Crystal  Space group  Case  experiment  Functional  Remark  Electron effective mass [electron masses]
InP  -  -  electron mass 0.077 m_e (at Γ)  PBE  -  0.05
calcite (CaCO3)  -  at a pressure of 10 GPa  -  PBE  doubtful  1.87
trigonal ScInN2  #156  -  -  MS2  -  0.19
rock-salt BaS  -  under biaxial strain of +2% in the (001) plane  -  PBE  doubtful  0.45
tetragonal Al2GaP2As  #119  -  -  LDA  doubtful  0.34
cubic Na4Br3Cl  #221  -  -  rSCAN  -  0.34
zinc-blende ZnO  -  at a pressure of 15 GPa  ZnO (phase not stated) at ambient pressure: electron mass 0.24 m_e (single crystal, bare mass, above LO phonon frequency, Faraday effect)  PBEsol  -  0.14
calcite-type ZnCO3  -  -  -  r2SCAN  -  0.70
Cu2O  Pn-3m  -1.5% biaxial strain in the (001) plane  unstrained Cu2O (cuprite, Pn-3m): electron mass 0.99 m_e (polaron mass, before polaron correction)  rev-vdW-DF2  -  0.94
cubic HfNiGe  #216  -  -  LDA  -  0.60
trigonal HfSiC2  #156  (0001) plane strained biaxially by +1.6%, remaining dimensions unchanged  -  PBEsol  -  0.34
tetragonal Al3BN2P2  #115  -  -  PBEsol  doubtful: the gap is so narrow that the bands may be inverted  0.37
AlBP2  P3m1  -  -  r2SCAN  -  0.28
wurtzite GeC  P63mc  at 1.5 GPa  -  GFN1-xTB (tight binding)  -  0.36
Tl2CdCl4  I4/mmm  -  -  rSCAN  -  0.40
cubic NbFeAs  #216  -  -  revTPSS  -  0.30
SrWS4  I41/a  -  -  PBEsol  -  0.88
cubic K3Bi  Fm-3m  at 0.5 GPa  -  LDA  -  0.08
BGaP2  R3m  -  -  PW91  -  0.33
rock-salt CaO  Fm-3m  at 8 GPa  CaO (phase not stated) at ambient pressure: electron mass 0.5 m_e (700 K, Hall mobility)  r2SCAN  -  0.54
cubic BAs  F-43m  -  -  LDA  -  0.29
rhombohedral NaNCO  #160  -  -  LDA  -  0.64
Al2BP3  I-4m2  -0.5% uniaxial strain along [100]  -  optB86b-vdW  -  0.34
cubic NaSbF6  #225  -1.5% strain applied along the [111] axis  -  PBEsol  -  0.87
wurtzite ZnS  P63mc  -1% biaxial strain in the (0001) plane  unstrained ZnS (P63mc): electron mass 0.28 m_e (experimental value quoted from Madelung's 1992 compilation)  PBEsol+D3  -  0.18
zinc-blende BP  -  -  electron mass 0.67 m_e (zincblende, 300 K)  optB88-vdW  -  0.32
rock-salt SrS  Fm-3m  +4.5% shear strain between [001] and [110]  -  PBE  doubtful  0.40
c-BN  -  under biaxial strain of -1% in the (110) plane  -  WC  -  0.38
ZnSe  -  at a pressure of 1.5 GPa  ZnSe (zincblende, F-43m) at ambient pressure: electron mass 0.17 m_e (300 K, density-of-states)  PBE  -  0.09
cubic AlB3N4  #215  -  -  WC  -  0.40
tetragonal YGaN2  #115  under biaxial strain of -3% in the (001) plane  -  PBE  -  0.23
ZnSiO3  R-3c  -  -  LDA  -  0.31